{"compound": "ordered Cd0.4Hg0.6S", "space_group": "R3m", "system": "-2.4% uniaxial strain along [1-100]", "method": "PET-MAD-S 1.6 (machine-learned potential)", "cell volume per atom [Å³ per atom]": 26}
{"compound": "Al2NP", "space_group": "Pmma", "method": "r²SCAN+D3(BJ)", "remark": "doubtful: the cells may differ in a second way, such as a distortion that only some of them made, so their differences needn't come from the stated change", "cell volume per atom [Å³ per atom]": 14}
{"compound": "Li3PSe4", "space_group": "Pmn21", "method": "PET-OMAD-S (machine-learned potential)", "cell volume per atom [Å³ per atom]": 23}
{"compound": "ScZrRuIn", "space_group": "P4mm", "method": "SCAN", "cell volume per atom [Å³ per atom]": 19}
{"compound": "TaSe5", "space_group": "Cmcm", "system": "at 3 GPa", "method": "r²SCAN+D3(BJ)", "cell volume per atom [Å³ per atom]": 23}
{"compound": "GdSH", "space_group": "P4/nmm", "method": "DFT-PBEsol", "cell volume per atom [Å³ per atom]": 15}
{"compound": "C2H9N4O4P", "space_group": "Cc", "system": "at 2 GPa", "method": "r²SCAN+D3(BJ)", "cell volume per atom [Å³ per atom]": 8, "experiment": "C2H9N4O4P (Cc) at ambient pressure: volume 9.31 Å³/atom (293 K, diffraction)"}
{"compound": "MgGa2GeN4", "space_group": "Pmm2", "method": "MACE-MPA-0+D3(BJ) (machine-learned potential)", "cell volume per atom [Å³ per atom]": 12}
{"compound": "MgSe2", "space_group": "P63/mmc", "method": "DFT (LDA)", "remark": "doubtful: the cell's symmetry or starting geometry may have kept it from a lower structure", "cell volume per atom [Å³ per atom]": 21}
{"compound": "MnCoGe", "space_group": "P63/mmc", "method": "SevenNet-l3i5 (machine-learned potential)", "cell volume per atom [Å³ per atom]": 12}
{"compound": "PtPdV6Si4", "space_group": "Pm", "system": "-1% uniaxial strain along [010]", "method": "PET-OMat-S (machine-learned potential)", "cell volume per atom [Å³ per atom]": 14}
{"compound": "Al5Sn3", "space_group": "P4/mmm", "method": "PET-OMAD-S (machine-learned potential)", "cell volume per atom [Å³ per atom]": 20}
{"compound": "HfCr2N", "space_group": "Cmmm", "method": "mBEEF", "cell volume per atom [Å³ per atom]": 12}
{"compound": "Co2Ag2Ir3", "space_group": "Cm", "system": "-1.6% biaxial strain in the (001) plane", "method": "DFT-PBEsol", "cell volume per atom [Å³ per atom]": 14}
{"compound": "RuNiCu3Al5", "space_group": "P4mm", "method": "DFT (r2SCAN)", "cell volume per atom [Å³ per atom]": 13}
{"compound": "Zn4SbP3I4", "space_group": "Cm", "method": "rev-vdW-DF2", "cell volume per atom [Å³ per atom]": 29}